Computed values

We ran OFR2 on Os (P63/mmc) and found that its B_0 is 433 GPa. Measurements on Os (P63/mmc) find a bulk modulus of 380 GPa (hcp, 298 K, annealed).

We ran vdW-DF2 on HoAu2 (I4/mmm) and found that its cell volume per atom is 23 Å^3/atom. When HoAu2 (I4/mmm) is measured, the volume is 20.15 Å³/atom (diffraction).

When SnCdTl2Se4 (I-42m, No. 121) is calculated with PBE+D3, the theoretical smallest direct band-gap energy E_g,dir is 0.55 eV. Measurements on SnCdTl2Se4 (I-42m) find a band gap of 1.32 eV (300 K, optical absorption).

When Sr2YNbO6 (P21/c) is calculated with LDA, the formation energy from the elements is -3.5 eV per atom.

We ran vdW-DF-cx on TaNi3 (P21/m) and found that its spin magnetic moment of Ni is 0.00 μ_B.

We ran r2SCAN+D3 on BaTm2CuO5 (Pnma) and found that its cell parameter a is 11.970 angstrom, its lattice parameter b is 5.577 angstrom and its lattice constant c is 7.009 angstrom. In the lab, BaTm2CuO5 (Pnma) shows a = 12.095, b = 5.6, c = 7.06 Å (diffraction, on the paper's own axes).

When palladium thiophosphate (P-3m1, No. 164) is calculated with vdW-DF3-opt2, the cell parameter a is 6.834 angstrom and the lattice constant c is 7.297 angstrom. As measured, Pd3P2S8 (P-3m1) has a = 6.836, c = 7.239 Å (trigonal, single crystal).

We ran PBE+D3 on orthorhombic yttrium orthoferrite (Pnma, No. 62) and found that its optical dielectric constant is 12.2.

When K4Si23 (Pm-3n) is calculated with HSEsol, the cell volume per atom is 20 Å^3/atom. In experiments on it, the volume is 20.24 Å³/atom (diffraction).

We ran GGA-PBE on D03 triiron silicide and found that its B_0 is 220 GPa.

When zabuyelite (lithium carbonate) (C2/c, No. 15) is calculated with vdW-DF2, the formation energy from the elements is -2.1 eV per atom. When it is measured, the formation enthalpy is -1200 kJ/mol, or -2.1 eV/atom (thermochemical compilation).

We ran r2SCANh on hexavanadium tridecaoxide (C2/m, No. 12) and found that its cell volume per atom is 11 Å^3/atom. As measured, V6O13 (C2/m) has a volume of 11.49 Å³/atom (diffraction).